{"formula": "WCrB2", "sg": "I41md", "case": "(100) surface, 7.5 Å film", "xc": "DFT (PBEsol)", "work function [eV]": 4.76}
{"formula": "monoclinic Ba2BiTaO6", "xc": "B3LYP", "theoretical widest gap near the Fermi level [eV]": 4.065, "theoretical gap between filled and empty levels [eV]": 4.065, "experiment": "Ba2BiTaO6 (R-3): band gap = 3.2 eV (film, 40 nm, optical absorption)"}
{"formula": "Mg4Ta3TiN8", "sg": "R-3m, #166", "case": "neutral Mg vacancy defect (VMg) (site 2 of 2), 32-site supercell", "xc": "DFT (PBEsol)", "density of states within about 0.4 eV of the Fermi level [states/eV per atom]": 0.251}
{"formula": "Mg7ScRh2Ag6", "sg": "I4mm, #107", "xc": "DFT (r2SCAN)", "remark": "doubtful: the k-mesh, or the interpolation on it, may be too coarse", "lattice constant a [Å]": 4.539, "lattice constant c [Å]": 27.01}
{"formula": "Ti3Rh2In3", "sg": "P-62m", "case": "Nb substituting for Ti, 1 in 9", "xc": "r2SCAN+D3(BJ)", "density of states within about 0.4 eV of the Fermi level [states/eV per atom]": 0.600}
{"formula": "hcp titanium", "case": "Cu on a lattice site (CuTi), 1-in-36 replacement", "xc": "DFT (r2SCAN)", "lattice constant a [Å]": 2.924, "lattice constant c [Å]": 4.624, "mean distance from the doped site to its 12 nearest neighbours [Å]": 2.857, "change in volume per atom [%]": -1.089}
{"formula": "Mg2YPd4Al(11-20) surface", "sg": "R-3m, #166", "case": "4.5 Å slab", "xc": "hybrid DFT (HSE06)", "remark": "doubtful: it includes the strain energy of another functional's geometry", "surface energy [J/m²]": 1.11}
{"formula": "Ti2Ge(101) surface", "sg": "I4/mcm, #140", "case": "15.6 Å slab", "xc": "WC", "work function [eV]": 3.71}
{"formula": "BaCa3Pd", "case": "(10-10) surface slab, about 14 Å thick, orientation given in the ordered crystal's axes, with strontium in place of the outermost barium", "xc": "DFT (r2SCAN)", "density of states within about 0.2 eV of the Fermi level [states/eV per atom]": 0.771}
{"formula": "PtAl2In2Ga", "sg": "P-4m2, #115", "xc": "DFT (r2SCAN)", "volume [Å³ per atom]": 20.4}
{"formula": "Nb8Pt", "case": "(110) surface slab, ca. 14 Å thick", "xc": "vdW-DF-cx", "density of states within about 0.2 eV of the Fermi level [states/eV per atom]": 1.058}
{"formula": "Ni2Co5Ru3", "sg": "Amm2, #38", "xc": "DFT (PBEsol)", "magnetic moment [μB per atom]": 0.62}
{"formula": "Mo2GaC(11-20) surface", "sg": "R3m, #160", "case": "6.0 Å slab", "xc": "hybrid DFT (HSE06)", "theoretical band gap [eV]": 0.00, "experiment": "bulk Mo2GaC (MAX phase, P63/mmc): band gap = 0 eV (a metal, no gap)"}
{"formula": "brownmillerite C2A", "xc": "DD-RSH-CAM", "theoretical widest gap near the Fermi level [eV]": 7.218, "theoretical gap between filled and empty levels [eV]": 7.218}
{"formula": "SrPd4Bi2", "case": "(001) surface slab, ~11 Å thick, indexed on the ordered crystal's axes", "xc": "hybrid DFT (HSE06)", "work function [eV]": 3.92}
{"formula": "Ca3PdAl3Ge2", "sg": "P-62m, #189", "xc": "DFT (PBEsol)", "density of states within about 0.4 eV of the Fermi level [states/eV per atom]": 0.398, "shear modulus (Hill average) [GPa]": 49.78, "Young's modulus (Hill average) [GPa]": 121.2, "elastic constant C11 [GPa]": 121.3, "elastic constant C12 [GPa]": 35.77, "elastic constant C13 [GPa]": 50.05}
{"formula": "ordered Ga0.5Al0.5P0.75As0.25", "sg": "P3m1, #156", "case": "neutral Al vacancy defect (VAl) (next to 4 P), 32-site supercell", "xc": "hybrid DFT (HSE06)", "remark": "doubtful: the moment doesn't fit the electron count, so bands are partly filled on this k-mesh", "theoretical widest gap near the Fermi level [eV]": 1.218, "theoretical gap between filled and empty levels [eV]": 0.000, "net spin moment of the cell [μB]": 1.5, "largest spin moment on one atom [μB]": 0.316}
{"formula": "Mg8La(110) surface", "sg": "I4/mmm, #139", "case": "6.8 Å slab", "xc": "hybrid DFT (HSE06)", "density of states within about 0.2 eV of the Fermi level [states/eV per atom]": 0.424}
{"formula": "CaGa3Al(100) surface", "sg": "I4mm, #107", "case": "10.8 Å slab", "xc": "DFT (r2SCAN)", "density of states within about 0.2 eV of the Fermi level [states/eV per atom]": 0.320}
{"formula": "LaAuCu4", "sg": "F-43m, #216", "case": "neutral Cu-on-Au antisite (CuAu), 24-site supercell", "xc": "LAK", "density of states within about 0.4 eV of the Fermi level [states/eV per atom]": 0.451}
{"formula": "Ge5Se6", "sg": "C2/m", "xc": "DFT (r2SCAN)", "formation energy [eV per atom]": -0.15}
{"formula": "BaWN3", "sg": "P1, #1", "xc": "DSH", "theoretical widest gap near the Fermi level [eV]": 2.034, "theoretical gap between filled and empty levels [eV]": 2.034}
{"formula": "YFeAl4", "sg": "Pmma, #51", "xc": "hybrid DFT (HSE06)", "theoretical band gap [eV]": 0.00}
{"formula": "cubic BAs", "sg": "F-43m", "case": "(110) surface, 11.8 Å film", "xc": "LAK", "theoretical smallest direct gap [eV]": 1.675, "experiment": "bulk BAs (zinc blende, F-43m): smallest direct gap = 4.12 eV (300 K, spectroscopic ellipsometry)"}
{"formula": "germanous oxide", "case": "Al-for-Ge substitution (AlGe) in a sheet, 25% Al-doped", "xc": "HISS", "remark": "doubtful", "theoretical widest gap near the Fermi level [eV]": 1.750}
{"formula": "Co3PdNi2", "sg": "P3m1", "case": "(11-20) surface, 3.8 Å film", "xc": "DFT (r2SCAN)", "theoretical band gap [eV]": 0.00}
{"formula": "chalcopyrite MgSiAs2", "sg": "I-42d", "case": "Cd substituting for Mg, 1 in 10", "xc": "ωB97X", "theoretical widest gap near the Fermi level [eV]": 5.995, "theoretical gap between filled and empty levels [eV]": 5.995, "experiment": "undoped MgSiAs2 (I-42d): optical gap = 1.83 eV (at an unstated temperature)"}
{"formula": "Y2BiTe(11-20) surface", "sg": "R-3m, #166", "case": "8.7 Å slab", "xc": "r2SCAN+D3(BJ)-ATM+SOC", "remark": "doubtful: it includes the strain energy of another functional's geometry", "surface energy [J/m²]": 1.00}
{"formula": "Ga5P2As2Sb", "sg": "C2", "xc": "DFT (PBEsol)", "electron effective mass [electron masses]": 0.05}
{"formula": "L12 NbRu3", "sg": "Pm-3m", "case": "Si substituting for Ru, 1 in 24", "xc": "PET-OMAD-S (machine-learned potential)", "substitution energy [eV]": -1.56}
{"formula": "MnRe5Cd2Ge4", "sg": "Cmmm, #65", "xc": "hybrid DFT (HSE06)", "remark": "not the ground state", "longitudinal speed of sound in a polycrystal [km/s]": 4.913, "transverse speed of sound in a polycrystal [km/s]": 2.702, "elastic Debye temperature [K]": 342.8}
{"formula": "LuScNb2O8", "sg": "P2, #3", "xc": "SevenNet-0 (machine-learned potential)", "formation energy [eV per atom]": -3.10}